{"formula": "LaPdCu4", "sg": "Cmmm", "xc": "MACE-MPA-0 (machine-learned potential)", "bulk elastic modulus [GPa]": 99}
{"formula": "A15 PtV3", "case": "-0.75% uniaxial strain along [110]", "xc": "r²SCAN", "lowest q = 0 optical phonon frequency ν_opt (minus sign if imaginary) [cm-1]": 92.26}
{"formula": "titanium monotelluride (TiTe)", "sg": "Pnma", "case": "on the lattice of ZrTe", "xc": "LDA", "density of states within about 0.4 eV of the Fermi energy [states/eV per atom]": 0.893}
{"formula": "Au2Mo", "sg": "C2/c", "xc": "SOGGA", "atomic volume [Å3/atom]": 16.0}
{"formula": "Br4Cs2I2Sn", "sg": "I4/mmm", "xc": "GGA-PBEsol", "remark": "doubtful", "one-third of the trace of the high-frequency dielectric tensor": 4.155, "long-wavelength refractive index n∞ averaged over polarisation directions": 2.038}
{"formula": "CdFO2Sb", "sg": "P21/m", "case": "+0.5% biaxial strain in the (100) plane", "xc": "rVV10", "remark": "without LO-TO splitting", "highest Γ-point phonon frequency [cm-1]": 613}
{"formula": "MgPt5", "sg": "Cmmm", "xc": "PET-OMAD-S (machine-learned potential)", "lowest q = 0 optical phonon frequency ν_opt (minus sign if imaginary) [cm-1]": 92.08}
{"formula": "BaMg2As2", "sg": "I4/mmm", "xc": "r²SCAN", "isotropic shear modulus μ (Hill approximation) [GPa]": 23.16, "Young's modulus (Voigt–Reuss–Hill average) [GPa]": 59.26, "C11 [GPa]": 107.8, "C12 [GPa]": 10.81, "C13 [GPa]": 23.33}
{"formula": "LaPdSb", "sg": "F-43m", "xc": "HSE", "atomic volume [Å3/atom]": 26.3}
{"formula": "CsInS2", "sg": "R-3m", "xc": "GGA-PBEsol", "C33 [GPa]": 90.41, "C44 [GPa]": 22.90, "Poisson's ratio (Hill)": 0.296, "longitudinal sound speed in the polycrystalline material [km/s]": 3.928, "aggregate shear-wave velocity VS [km/s]": 2.115, "θD^el [K]": 236.7}
{"formula": "W2Ru2GeSi7", "sg": "P4mm", "xc": "r²SCAN", "theoretical density [g cm⁻³]": 8.658, "avg. NN distance rNN [Å]": 2.510, "a-axis length [Å]": 3.233, "lattice parameter c [Å]": 15.39, "average nearest-neighbor distance at the 10-coordinate Ru site [Å]": 2.581}
{"formula": "tetragonal silver indium sulfide", "case": "-1% uniaxial strain along [100]", "xc": "HSE", "lowest q = 0 optical phonon frequency ν_opt (minus sign if imaginary) [cm-1]": 38.34}
{"formula": "AsLaNZn", "sg": "R3m", "xc": "r²SCAN+D3(BJ)-ATM+SOC", "E_form [eV per atom]": -0.89}
{"formula": "Ba3P2Sb2SrZn2", "sg": "Pm", "xc": "GGA-PBEsol", "remark": "doubtful: two programs disagree under PBEsol", "effective mass of electrons [m_e]": 0.50}
{"formula": "3R beta-CCuNS", "case": "+2% uniaxial strain along [11-20]", "xc": "r²SCAN", "E_strain [meV per atom]": 0.781, "tension-positive uniaxial stress [GPa]": 0.736}
{"formula": "HgMgS2", "sg": "P3m1", "case": "+2.25% uniaxial strain along [1-100], other dimensions held", "xc": "HSE", "avg. NN distance rNN [Å]": 2.509, "shortest S–neighbor distance in the first coordination shell [Å]": 2.466, "longest S bond length in the first coordination shell [Å]": 2.586}
{"formula": "Sr3CaF8", "sg": "Pm-3m", "xc": "HSE", "theoretical band gap [eV]": 8.97}
{"formula": "InO4Rb2Tl", "sg": "P2/m", "case": "+1% biaxial strain in the (010) plane", "xc": "r²SCAN", "a-axis length [Å]": 5.981, "lattice parameter b [Å]": 3.384, "lattice parameter c [Å]": 6.765, "theoretical density [g cm⁻³]": 7.030, "avg. NN distance rNN [Å]": 2.410, "shortest In–neighbor distance in the first coordination shell [Å]": 2.245}
{"formula": "BiSb3Se4Te2", "sg": "Pm", "xc": "r²SCAN+rVV10", "effective mass of electrons [m_e]": 0.13}
{"formula": "germania (GeO2)", "sg": "P21/c", "xc": "r²SCAN", "theoretical direct band gap [eV]": 4.293, "measured": "GeO2 (rutile, P42/mnm): band gap = 4.6 eV"}
{"formula": "zinc-blende gallium antimonide", "sg": "F-43m", "case": "+0.8% biaxial strain in the (111) plane", "xc": "GGA-PBEsol", "lowest q = 0 optical phonon frequency ν_opt (minus sign if imaginary) [cm-1]": 215.7, "orientation-averaged phonon thermal conductivity at 300 K [W/m·K]": 30.27, "phonon thermal conductivity κph in the plane normal to c at 300 K [W/m·K]": 29.88, "lattice thermal conductivity in the c direction at 300 K [W/m·K]": 31.03, "direction-averaged lattice contribution to the thermal conductivity at 300 K with every element isotopically pure [W/m·K]": 31.03, "measured": "unstrained GaSb (F-43m): thermal conductivity = 40 W/(m K) (300 K); unstrained GaSb (zincblende, F-43m): thermal conductivity = 33 W/(m K) (298 K), thermal conductivity = 0.33 W/(cm K), or 33 W/(m K)"}
{"formula": "Cu6PtZn", "sg": "P4/mmm", "xc": "LDA (VWN)", "density of states within about 0.2 eV of the Fermi energy [states/eV per atom]": 0.291}
{"formula": "BiCsNa2", "sg": "R-3m", "xc": "GGA-PBEsol", "C44 [GPa]": 5.87, "Poisson's ratio (Hill)": 0.171, "longitudinal sound speed in the polycrystalline material [km/s]": 2.208, "aggregate shear-wave velocity VS [km/s]": 1.390, "θD^el [K]": 134.3}
{"formula": "MgSn2GeO4", "sg": "I4mm", "xc": "LDA (VWN)", "theoretical band gap [eV]": 1.52}
{"formula": "RuTaV2", "sg": "F-43m", "xc": "PET-OMat-S (machine-learned potential)", "bulk elastic modulus [GPa]": 216}
{"formula": "Al2As2InP", "sg": "P3m1", "case": "-1% uniaxial strain along [0001]", "xc": "r²SCAN", "a-axis length [Å]": 4.069, "lattice parameter c [Å]": 9.886, "theoretical density [g cm⁻³]": 4.095, "avg. NN distance rNN [Å]": 2.435, "shortest In–neighbor distance in the first coordination shell [Å]": 2.561, "longest In bond length in the first coordination shell [Å]": 2.619}
{"formula": "AlBaGeIn2", "sg": "Imm2", "xc": "PET-OMat-S (machine-learned potential)", "E_form [eV per atom]": -0.28}
{"formula": "AgCl6CsFrIn", "sg": "F-43m", "xc": "GGA-PBEsol", "E_form [eV per atom]": -1.42}
{"formula": "Ba2BiNbO6", "sg": "R-3", "xc": "MN12-SX", "theoretical band gap [eV]": 3.43, "measured": "Ba2BiNbO6 (double perovskite, R-3): band gap = 2.8 eV (film, 300 K, UV-vis-NIR absorption)"}
{"formula": "Cu2HfS2Te2Zn", "sg": "Fmm2", "case": "at 4 GPa", "xc": "GGA-PBEsol", "theoretical direct band gap [eV]": 0.627}
{"formula": "CN2NbV2", "sg": "Amm2", "case": "on the lattice of NbMo2CN2", "xc": "GGA-PBEsol", "λep": 0.410, "electron mean free path λ (300 K) [nm]": 2.946}
{"formula": "CdZn5STe4Se", "sg": "Cm", "xc": "GGA-PBEsol", "bulk elastic modulus [GPa]": 53}